Simulation summary

Q: What does r²SCAN give for 4H-SnS2 (P63mc) (-2% uniaxial strain along [11-20])?
A: The calculated smallest direct gap is 1.996 eV.
Experiment gives unstrained SnS2 (CdI2 type (C6), P-3m1) a smallest direct gap of 2.88 eV (direct transition, optical absorption).

Q: What does HSEsol give for O$_{9}$PbSn$_{2}$Sr$_{3}$ (#164)?
A: The calculated smallest direct gap is 2.024 eV.

Q: What does DFT-LDA give for KYIn2Cl6 (R3) (+4.5% shear strain between [1-100] and [0001])?
A: The calculated smallest direct gap is 3.722 eV.

Task: estimate the r2SCAN0 result for Ag$_{2}$NaS$_{3}$SeV (#8).
Answer: calculated smallest direct gap 2.549 eV

Q: What does HSE give for AgLaO$_{8}$W$_{2}$ (#82)?
A: The calculated smallest direct gap is 4.796 eV.

Task: estimate the BLYP result for In6S7 (P21/m).
Answer: calculated smallest direct gap 0.329 eV
As measured, it has a band gap of 0.64 eV (single crystal, electrical conductivity and Hall coefficient against temperature).

Q: What does HSEsol give for CH$_{3}$Br (#14) (lattice parameters set to CH$_{3}$Cl values)?
A: The calculated smallest direct gap is 5.774 eV and the hole mass (harmonic mean over directions) is 2.435 m_e.

Task: estimate the HSE result for KTaO3 (Pm-3m) (+1% biaxial strain in the (110) plane).
Answer: calculated smallest direct gap 4.061 eV, energy relative to the unstrained cell 3.117 meV/atom and mean in-plane stress, positive in tension 4.145 GPa
In the lab, unstrained KTaO3 (Pm-3m) shows a smallest direct gap of 4.15 eV (295 K, spectroscopic ellipsometry).

Task: estimate the WC result for Be$_{3}$HgS$_{3}$Se (#25).
Answer: calculated smallest direct gap 1.745 eV

Q: What does DD-RSH-CAM give for Sb4TeSe3Cl4 (P3m1)?
A: The calculated smallest direct gap is 1.843 eV.

Q: What does HSE give for Hg$_{3}$PbTe$_{4}$ (#215)?
A: The calculated smallest direct gap is 1.143 eV and the hole mass (harmonic mean over directions) is 0.890 m_e.

Task: estimate the AM05 result for Lu$_{2}$S$_{3}$ (#62) (+2% uniaxial deformation along [001]).
Answer: calculated smallest direct gap 0.602 eV